compound; symmetry; system; experimental value; theory; result
rhombohedral V2Re3CoGa2; R3m; -; -; revTPSS; density of states within about 0.2 eV of the Fermi level 0.608 states/eV per atom
hexagonal Re3Mn3Pt2; P-6m2; -; -; LDA; energy of formation -0.18 eV per atom
rock-salt SnS; Fm-3m; -; volume = 24.39 Å³/atom (diffraction); GGA-PBE; volume 24.8 Å³ per atom
monoclinic GeC5Si2; Cm; -2% uniaxial deformation along [100]; -; GFN1-xTB (tight binding); "energy relative to the unstrained cell 6.093 meV/atom; uniaxial stress, positive in tension -9.877 GPa"